Computed values

FeB-type YPt [Pnma], (102) surface; r2SCAN+rVV10; work function 3.38 eV
K3NaSn3Se8 [P4/nbm]; DD-r2SCANH with spin-orbit coupling; theoretical band gap 2.85 eV [experiment: K3NaSn3Se8 (tetragonal): band gap = 2.2 eV]
YCu2Ga3 [P6/mmm], (10-10) surface; r2SCAN+rVV10; surface energy 1.25 J/m2
BiSc7Cr8Te8O48 [P-1]; r2SCAN+U; bulk modulus 174 GPa
MnFeAl [P63/mmc]; DFT (r2SCAN); largest atomic moment 3.48 μB; magnetisation 1.73 T; size of the spin polarisation at Fermi level 41 %; lead of parallel spins over the best other order 27 meV per magnetic atom
Ni4Ga3Si [R3], neutral Ni monovacancy (V_Ni), Ni-rich; DFT (r2SCAN); formation energy 1.08 eV
Mg3BeTe4 [P-43m]; hybrid DFT (HSE06); theoretical band gap 3.24 eV
Y4Bi2O [I4/mmm]; DFT (r2SCAN); density 7.35 g/cm³; energy above competing phases 129 meV/atom; cohesive energy 4.87 eV/atom; states at Fermi level 0.41 per eV per atom
rutile zinc difluoride [P42/mnm]; r2SCAN+rVV10; volume 11.4 Å³/atom [experiment: volume = 11.56 Å³/atom (diffraction)]
L12 TaIr3; DFT (r2SCAN); density 21.26 g/cm³; energy above competing phases -158 meV/atom; cohesive energy 8.05 eV/atom; states at Fermi level 0.29 per eV per atom [experiment: density = 20.6 g/cm³ (approximate)]
Hf3SnC(130) [Cmcm]; DFT (PBEsol); surface energy 1.85 J/m2
Ba4Ga3Si [Pmm2]; DFT (r2SCAN); mean energy of a set of vacancies 1.18 eV
WMn2B4 [Immm], (112) surface; DFT (r2SCAN) (remark: on (112), with the saddle 0.25 eV below the gas); barrier to splitting gaseous H2 in r2SCAN 0 eV
Bi3O2S3 [I4/mmm], interstitial Mg (Mg_i); the study of a defect in HSE06 (with r2SCAN+rVV10's lattice and size correction); defect's donor level by HSE06, below the conduction-band bottom 0.15 eV; defect's deepest level by HSE06, from the nearer band edge 0.32 eV
NdGaSi [I41md]; r2SCAN+rVV10 (remark: 4f moments left out); magnetic moment 0.00 μB/atom [experiment: NdGaSi (tetragonal alpha-ThSi2 type, Ga/Si disordered, I41/amd): saturation moment per atom = 0.9667 μB (single crystal, 2 K, VSM magnetisation)]
Cu2Al2TeSe3 [C2]; the study of doping limits (r2SCAN+rVV10, against HSE06's band edges); n-type doping limit below the conduction-band bottom 1.13 eV; p-type doping limit above the valence-band top 0.00 eV
Ga7AlAs8 [F-43m]; DFT (r2SCAN); binding energy of a hydrogen-like donor 5.0 meV; orbital radius of a hydrogen-like donor 109.2 Å; static permittivity that screens a point charge 13.1
Li2FeScO4 [I-4m2]; r2SCAN+U; density 3.90 g/cm³; energy above competing phases 10 meV/atom
Mg3NiO4 [Pm-3m], neutral Ni monovacancy (V_Ni), Ni-rich; r2SCAN+U; formation energy 3.82 eV
LaTaN3(100) [P21/c]; DFT (r2SCAN) (remark: perhaps lowered by a distortion); surface energy 1.37 J/m2
zirconium digermanide(131) [Cmcm]; DFT (PBEsol); work function 4.30 eV
NdDyTe2 [R-3m]; r2SCAN+rVV10; shear modulus 26 GPa; Young's modulus 70 GPa
Cd2GaPN4 [I-4]; HSE06 with spin-orbit coupling where it matters, over all directions; electron effective mass 0.28 m_e
Sr15Cu8MgIr8O48 [P1]; r2SCAN+U; bulk modulus 131 GPa